DFT results

Task: estimate the DFT-PBE result for FeSi-type RuSi (space group P2<sub>1</sub>3).
Answer: E<sub>form</sub> -0.63 eV/atom
Experimentally, RuSi (phase not stated) has a formation enthalpy of -84.098 kJ/mol.

Q: What does PET-OMAD-S (machine-learned potential) give for a free-standing 2D crystal of S<sub>3</sub>Sb<sub>2</sub>?
A: The E<sub>form</sub> is -0.25 eV/atom.

Q: What does PET-OMat-S (machine-learned potential) give for trigonal N<sub>3</sub>TiVZr (space group P3m1)?
A: The E<sub>form</sub> is -1.49 eV/atom.

Q: What does DFT-PBEsol give for tetragonal HfO<sub>4</sub>Ti (space group I4<sub>1</sub>md)?
A: The E<sub>form</sub> is -3.28 eV/atom.
Experiment gives HfO4Ti (orthorhombic alpha-PbO2 type, disordered, Pbcn) a formation enthalpy of -2034 kJ/mol, or -3.513 eV/atom (powder, 298 K, oxide-melt solution calorimetry with tabulated oxide enthalpies).

Q: What does DFT-PBEsol give for Laves phase Bi<sub>2</sub>K (remark: doubtful: the k-mesh, or the interpolation on it, may be too coarse)?
A: The E<sub>form</sub> is -0.36 eV/atom.

Q: What does PET-OMAD-S (machine-learned potential) give for orthorhombic PdPtSi<sub>2</sub> (space group Pmc2<sub>1</sub>)?
A: The E<sub>form</sub> is -0.68 eV/atom.

Task: estimate the PBEsol+D3(BJ) result for trigonal C<sub>2</sub>Si<sub>3</sub>Sn (space group P321).
Answer: E<sub>form</sub> 0.25 eV/atom

Q: What does r²SCAN+D3(BJ) give for monoclinic BiCl<sub>8</sub>Hg<sub>3</sub>S<sub>2</sub>Sb (space group Cm)?
A: The E<sub>form</sub> is -0.90 eV/atom.

Task: estimate the DFT (LDA) result for GaAlAs2 (space group Pmn21) (remark: doubtful: it includes the strain energy of another functional's geometry).
Answer: E<sub>form</sub> -0.39 eV/atom

Task: estimate the PET-OMat-S (machine-learned potential) result for orthorhombic CSiTi<sub>2</sub> (space group Pmn2<sub>1</sub>).
Answer: E<sub>form</sub> -0.53 eV/atom

Task: estimate the DFT-PBE result for orthorhombic GeO<sub>4</sub>Si (space group Cmmm) (remark: doubtful: it includes the strain energy of another functional's geometry).
Answer: E<sub>form</sub> -2.03 eV/atom

Task: estimate the DFT-PBEsol result for orthorhombic Ge<sub>3</sub>La<sub>2</sub>Ni<sub>4</sub>Si (space group Amm2).
Answer: E<sub>form</sub> -0.76 eV/atom

Task: estimate the DFT-PBEsol result for tetragonal Ca<sub>2</sub>MoO<sub>8</sub>W (space group I-4) (remark: doubtful: it includes the strain energy of another functional's geometry).
Answer: E<sub>form</sub> -2.63 eV/atom

Task: estimate the SevenNet-l3i5 (machine-learned potential) result for hafnon (HfO<sub>4</sub>Si).
Answer: E<sub>form</sub> -3.19 eV/atom
When HfO4Si (I41/amd) is measured, the formation enthalpy is -2050 kJ/mol (powder, 298 K, drop solution calorimetry).

Task: estimate the DFT-r2SCAN result for monoclinic C<sub>4</sub>HfNbTa<sub>2</sub> (space group C2/m).
Answer: E<sub>form</sub> -0.85 eV/atom

Task: estimate the LAK result for cubic AsNbSe<sub>8</sub>Tl<sub>6</sub> (space group P-43m) (remark: doubtful: it includes the strain energy of another functional's geometry).
Answer: E<sub>form</sub> -0.56 eV/atom

Q: What does PBE+D3(BJ) give for MgZnCl4 (space group C2/m)?
A: The E<sub>form</sub> is -1.59 eV/atom.

Q: What does RPBE give for ScInTa2O8 (space group P2) (remark: doubtful: it includes the strain energy of another functional's geometry)?
A: The E<sub>form</sub> is -2.65 eV/atom.

Task: estimate the DFT (LDA) result for hexagonal Co<sub>3</sub>GeSi<sub>2</sub>Ti<sub>3</sub> (space group P-6).
Answer: E<sub>form</sub> -0.85 eV/atom

Q: What does DFT-PBE give for trigonal Al<sub>3</sub>As<sub>4</sub>BGa<sub>4</sub>N<sub>4</sub> (space group P3m1) (remark: doubtful: it includes the strain energy of another functional's geometry)?
A: The E<sub>form</sub> is -0.19 eV/atom.

Task: estimate the DFT-PBEsol result for La6In8GaGe (space group I4/m).
Answer: E<sub>form</sub> -0.61 eV/atom

Q: What does DFT-PBE give for trigonal CrGeTe<sub>2</sub> (space group P-3m1)?
A: The E<sub>form</sub> is -0.01 eV/atom.

Q: What does DFT-r2SCAN give for tetragonal CNZr<sub>2</sub> (space group P4/mmm) (remark: doubtful: it includes the strain energy of another functional's geometry)?
A: The E<sub>form</sub> is -1.55 eV/atom.

Q: What does r²SCAN+D3(BJ)-ATM give for orthorhombic La<sub>3</sub>Sc (space group Imm2) (remark: doubtful: it includes the strain energy of another functional's geometry)?
A: The E<sub>form</sub> is 0.07 eV/atom.